Calculated properties

TlScO<sub>2</sub> (R-3m) | PET-OMat-S (machine-learned potential) (remark: without LO-TO splitting) | highest zone-center phonon 485 cm-1
AgCuCl2 (R3m), at 6 GPa | GGA-PBE (remark: without LO-TO splitting) | highest zone-center phonon 319 cm-1
LiBiO<sub>3</sub> (R-3) | revPBE (remark: without LO-TO splitting) | highest zone-center phonon 498 cm-1
CdHgSSe (P3m1) | PET-OMAD-S+D3(BJ) (machine-learned potential) (remark: without LO-TO splitting) | highest zone-center phonon 271 cm-1
La<sub>3</sub>AlO<sub>6</sub> (R-3) | SevenNet-0 (machine-learned potential) (remark: without LO-TO splitting) | highest zone-center phonon 547 cm-1
Ni7Al2Si2 (P-6m2) | MACE-MPA-0 (machine-learned potential) (remark: without LO-TO splitting) | highest zone-center phonon 407 cm-1
ordered Hf<sub>0.75</sub>Zr<sub>0.25</sub>N (Pm-3m) | GGA-PBE (remark: without LO-TO splitting) | highest zone-center phonon 528 cm-1
TiC (Fm-3m), on the lattice of HfC | GGA-PBE (remark: without LO-TO splitting) | highest zone-center phonon 294 cm-1
ThB<sub>6</sub> (Pm-3m), +0.8% biaxial strain in the (001) plane | MACE-MPA-0 (machine-learned potential) (remark: without LO-TO splitting) | highest zone-center phonon 1315 cm-1
α-quartz SiO<sub>2</sub> (P3<sub>1</sub>21), +2.25% biaxial strain in the (0001) plane, other dimensions held | PET-OMAD-S (machine-learned potential) (remark: without LO-TO splitting) | highest zone-center phonon 1130 cm-1 [experiment: unstrained SiO2 (P3221): highest zone-centre phonon 1157 cm⁻¹ (1.5 K, infrared reflectivity fit)]
Lu<sub>3</sub>ZrN<sub>4</sub> (Pm-3m) | PET-OMAD-S (machine-learned potential) (remark: without LO-TO splitting) | highest zone-center phonon 488 cm-1
CuBiPCl (Pmn2<sub>1</sub>) | PW91 (remark: without LO-TO splitting) | highest zone-center phonon 349 cm-1
ZnO (P4<sub>2</sub>/mnm) | PBE+D3(BJ) (remark: without LO-TO splitting) | highest zone-center phonon 564 cm-1 [experiment: ZnO (P63mc): highest zone-centre phonon 552 cm⁻¹ (the silent B1 mode, at 10 K, by inelastic neutron scattering, on a single crystal)]
Ga5Al2PAs6 (R3m) | GFN1-xTB (tight binding) (remark: without LO-TO splitting) | highest zone-center phonon 355 cm-1
CdHgSTe (R3m) | GGA-PBE (remark: without LO-TO splitting) | highest zone-center phonon 241 cm-1
Cs<sub>2</sub>AuInBr<sub>6</sub> (Pmn2<sub>1</sub>) | MACE-MPA-0 (machine-learned potential) (remark: without LO-TO splitting) | highest zone-center phonon 220 cm-1
InBNSb (P3m1), +2.4% biaxial strain in the (0001) plane, other dimensions held | GGA-PBEsol (remark: without LO-TO splitting) | highest zone-center phonon 837 cm-1
wurtzite CdTe (P63mc), +3% biaxial strain in the (0001) plane | GGA-PBE (remark: without LO-TO splitting) | highest zone-center phonon 133 cm-1 [experiment: unstrained CdTe (F-43m): highest zone-centre phonon 141 cm⁻¹ (Raman scattering)]
ordered Ga<sub>0.5</sub>Al<sub>0.5</sub>Sb (P-4m2) | AM05 (remark: without LO-TO splitting) | highest zone-center phonon 324 cm-1
NiSi<sub>2</sub> (Fm-3m) | GFN1-xTB (tight binding) (remark: without LO-TO splitting) | highest zone-center phonon 185 cm-1
Ge3C (P-4m2) | PET-OMAD-S (machine-learned potential) (remark: without LO-TO splitting) | highest zone-center phonon 582 cm-1
wurtzite SiC, -0.5% uniaxial strain along [0001] | PET-OMAD-S (machine-learned potential) (remark: without LO-TO splitting) | highest zone-center phonon 845 cm-1 [experiment: unstrained SiC (3-layer polytype, F-43m): highest zone-centre phonon 795 cm⁻¹ (Raman)]
zinc-blende Si<sub>0.5</sub>Ge<sub>0.5</sub>, +1.2% biaxial strain in the (110) plane | GGA-PBE (remark: without LO-TO splitting) | highest zone-center phonon 397 cm-1 [experiment: Si0.5Ge0.5 (diamond-type random alloy, Fd-3m): highest zone-centre phonon 490 cm⁻¹ (film, 300 K, Raman scattering)]
MgCu2-type LaAl<sub>2</sub>, at 4.5 GPa | GGA-PBEsol (remark: without LO-TO splitting) | highest zone-center phonon 362 cm-1